DFT-PBE predicts that hexagonal PdGe (No. 194) has a volume of 17.3 Å3/atom. When PdGe (Pnma) is measured, the volume is 15.75 Å³/atom (diffraction). TPSS predicts that Pd2GeSi (Pmc21) has a volume of 15.4 Å3/atom. PET-OMat-S (machine-learned potential) predicts that orthorhombic TiSnO4 (No. 65) ((1+1) SL) has a volume of 11.7 Å3/atom. DFT-PBEsol predicts that monoclinic TiPtSiGe (No. 4) ((2+2) SL) has a volume of 15.6 Å3/atom. DFT (r2SCAN) gives monoclinic ordered Na0.5Li0.5SbSe2 (No. 11) ((2+2) SL) a volume of 25.4 Å3/atom. DFT (r2SCAN) predicts that orthorhombic ordered TiZrSi0.5Ge0.5 (No. 38) ((1+1) SL) has a volume of 18.1 Å3/atom. SevenNet-l3i5 (machine-learned potential) predicts that tausonite (SrTiO3) has a volume of 12.3 Å3/atom. When it is measured, the volume is 11.91 Å³/atom (diffraction). WC predicts that CuPt-ordered GaP0.5As0.5 (No. 160) has a volume of 21.8 Å3/atom. DFT-PBE predicts that orthorhombic Ta3Nb3As2P4 (No. 25) ((2+2) SL) has a volume of 16.5 Å3/atom. PET-OMat-S+D3(BJ) (machine-learned potential) predicts that double perovskite Ba2MnWO6 has a volume of 14.2 Å3/atom. DFT-PBE gives orthorhombic PtNiSi2 (No. 31) a volume of 13.9 Å3/atom. SevenNet-0 (machine-learned potential) gives orthorhombic ScNbO4 (No. 65) a volume of 12.3 Å3/atom. PET-MAD-S 1.6 (machine-learned potential) gives SnGeSi6 (P3m1) (1 + 1 superlattice) a volume of 22.1 Å3/atom. DFT-PBEsol predicts that cubic GdC (No. 225) has a volume of 16.4 Å3/atom. SevenNet-0 (machine-learned potential) gives Li2NbBiO6 (R32) (2 + 2 superlattice) a volume of 11.8 Å3/atom. WC predicts that tetragonal ordered Mg0.25Zn0.25Cd0.5O (No. 115) ((1+1) SL) has a volume of 14.0 Å3/atom.